DFT results

compound; space group; system; functional; remark; V/N [Å³/atom]; experiment
thortveitite (Sc2Si2O7); C2/m; +3% biaxial strain in the (100) plane; hybrid DFT (HSE06); -; 11.9; unstrained Sc2Si2O7 (C2/m): volume = 11.47 Å³/atom (diffraction)
beta-Lu2Si2O7; -; at 12 GPa; r2SCAN-L; -; 11.7; Lu2Si2O7 (C2/m) at ambient pressure: volume = 12.51 Å³/atom (293 K, diffraction)
antiperovskite Sc3InN; Pm-3m; -; BEEF-vdW; -; 18.0; volume = 17.60 Å³/atom (diffraction)
Ga4NP2As; P-4m2; -; PET-OMat-S (machine-learned potential); -; 18.9; -
SnSi4C5; Imm2; -; DFT-PBEsol; -; 11.3; -
ScAlN2; P-4m2; at 6 GPa; PET-MAD-S 1.6 (machine-learned potential); -; 12.0; -
ZrAgGa; F-43m; -; rMS-RPBEl; -; 20.4; -
Hg2MnZnS2Se2; Cm; -; DFT-PBEsol; not the ground state; 24.0; -
CdZnSSe; Cm; -; DFT (r2SCAN); -; 23.9; -
Ba2Au4ZnGaIn2; C222; -; MACE-MPA-0 (machine-learned potential); -; 25.5; -
Sr2Ag2PAs; P-6m2; at 1 GPa; hybrid DFT (HSE06); -; 23.8; -
Mn2Fe2HfZrSi4; C222; -; DFT (r2SCAN); -; 14.3; -
WZrS2Se2; P3m1; +1.6% biaxial strain in the (0001) plane; BEEF-vdW; -; 23.8; -
3R-NbSe2; R3m; +1% biaxial strain in the (0001) plane; BEEF-vdW; -; 24.1; unstrained NbSe2 (R3m): volume = 21.62 Å³/atom (diffraction)
zinc-blende GaN; F-43m; at 12 GPa; DFT (LDA); -; 11.0; GaN (P63mc) at ambient pressure: volume = 11.52 Å³/atom (diffraction)
CuNiZn2; P4/mmm; -; hybrid DFT (HSE06); -; 12.5; -